According to WC, Zr3V [Fm-3m] (remark: doubtful: it includes the strain energy of another functional's geometry) has an energy of mixing from V and Zr in the Im-3m structure of 124.1 meV/atom.
At the PBEsol level, tetragonal HfNbC2 [P4/mmm, tetragonal] shows a volume of 11.6 Å³ per atom.
According to r2SCAN, AgGa [P-6m2] (remark: without LO-TO splitting) has a top optical phonon of 179 cm⁻¹.
At the LDA level, Li2RhAl [F-43m] shows a volume of 12.8 Å³ per atom. Experimentally, Li2RhAl (F-43m) has a volume of 13.57 Å³/atom (diffraction).
According to Stillinger-Weber (force field), sphalerite (zinc sulfide) (+3% biaxial strain parallel to (001)) has an energy relative to the unstrained cell of 9.216 meV/atom and a mean in-plane stress, positive in tension of 2.624 GPa.
At the PBEsol level, tetragonal BaAgSF [P4/nmm, tetragonal] shows a bulk modulus of 62 GPa.
At the PBEsol level, rhombohedral InBP2 [R-3m, rhombohedral] shows a resistivity times mean free path, ρλ (in the basal plane) of 8.120 10⁻¹⁶ Ω m².
According to PBEsol, trigonal ordered In0.5Al0.5P [P3m1, trigonal] has a lowest optical phonon at the zone centre (negative if imaginary) of 71.85 cm⁻¹, a mean lattice thermal conductivity at 300 K of 35.81 W/(m K), a lattice thermal conductivity across the c axis at 300 K of 40.50 W/(m K), a lattice thermal conductivity along the c axis at 300 K of 26.42 W/(m K) and a mean lattice thermal conductivity at 300 K with a single isotope of each element of 35.92 W/(m K).